DFT results

rev-vdW-DF2 run on MnSiS3, two-dimensional structure finished: energy of formation = -0.53 eV per atom
GW (G₀W₀@PBE) run on Mg2SnGeO6 (R3, No. 146), 8 GPa finished: calculated smallest direct gap = 5.886 eV
PBE run on MgY4ScOs2 (R-3m, No. 166) finished: density of states within about 0.2 eV of the Fermi level = 0.839 states/eV per atom
PBE run on CuIr (P4/mmm, No. 123) finished: energy of formation = 0.28 eV per atom
LAK run on BaPbSn2O6 (Pmm2, No. 25) finished: calculated smallest direct gap = 2.279 eV
PBE run on cubic lead(II) titanate, Pmmm initial structure finished: energy of formation = -2.30 eV per atom [experimental value: PbTiO3 (macedonite, P4mm): formation enthalpy = -1198.7 kJ/mol (298.15 K)]
PBE run on ScInN2 (R-3m), -0.8% biaxial strain in the (0001) plane finished: volume = 12.2 Å³ per atom
PBEsol run on TiPt3Si3Ge (Pm, No. 6), uniaxial strain ε = -2% along [010] finished: density of states within about 0.2 eV of the Fermi level = 0.563 states/eV per atom, energy relative to the unstrained cell = 2.169 meV/atom, uniaxial stress, positive in tension = -2.116 GPa
HSE06@PBE run on GaS, sheet, on the lattice of GaSe finished: calculated band gap = 2.06 eV
r2SCAN+D3(BJ) run on TaWS2Te2 (Cm, No. 8), uniaxial strain ε = +1% along [010] finished: longest distance from W to its first shell of neighbours = 2.736 Å, mean transverse strain = -0.184 %
PBE run on KFe2S6 (Fd-3m, No. 227), 8 GPa (remark: not the ground state) finished: volume = 18.0 Å³ per atom
GLLB-SC run on Zn5HgS6 (P3m1, No. 156), constrained to the Cd5HgS6 lattice finished: calculated smallest direct gap = 1.421 eV
EAM (force field) run on L12 NiPd3 finished: bulk modulus = 183 GPa
LDA+U run on Bi2FeAlO6 (R3, No. 146), uniaxial strain ε = +3% along [0001] finished: net moment = 0.50 μB per atom
PBEsol run on PbZrO3 (lead(II) zirconate) (Amm2, No. 38) (remark: doubtful: it includes the strain energy of another functional's geometry) finished: energy of formation = -2.56 eV per atom
HSE06 run on Cs2InCuO2 (C2/m, No. 12), constrained to the Cs2AgCuO2 lattice finished: calculated band gap = 0.00 eV
PBE run on Sr2RuSnO6 (I4/m, No. 87), biaxially strained by +0.5% in the (100) plane (remark: not the ground state) finished: lattice constant c = 8.236 Å, density = 6.144 g/cm³, mean distance to the nearest neighbour = 2.136 Å, shortest distance from Ru to its first shell of neighbours = 1.993 Å, longest distance from Ru to its first shell of neighbours = 2.040 Å, strain normal to the (100) plane = -0.455 %
PBEsol run on Cd3F2Br2Cl2 (Fmmm, No. 69) finished: longest distance from F to its first shell of neighbours = 2.116 Å
mBJ run on In4SbAs2P (P-42m) finished: hole mass (harmonic mean over directions) = 0.108 m_e
PBEsol run on TaNb4N5 (C2/m, No. 12) finished: energy of formation = -1.20 eV per atom
rVV10 run on GeSb2S4 (R3m, No. 160) finished: elastic constant C33 = 42.88 GPa, elastic constant C44 = 24.68 GPa, Poisson's ratio (Hill average) = 0.256
r2SCAN run on CuAu-ordered Ga2PAs (P-4m2) finished: elastic constant C33 = 127.6 GPa, elastic constant C44 = 69.79 GPa, Poisson's ratio (Hill average) = 0.226, Vickers hardness (empirical estimate) = 8.547 GPa, longitudinal speed of sound in a polycrystal = 5.806 km/s, transverse speed of sound in a polycrystal = 3.457 km/s
PBE+D3(BJ) run on Ta2O5 (ditantalum pentoxide) (P21/m, No. 11) finished: volume = 12.6 Å³ per atom [experimental value: Ta2O5 (Pmmm): volume = 12.73 Å³/atom (diffraction)]
MACE-MPA-0 (machine-learned potential) run on In3PAsBi (Pm, No. 6) finished: volume = 31.8 Å³ per atom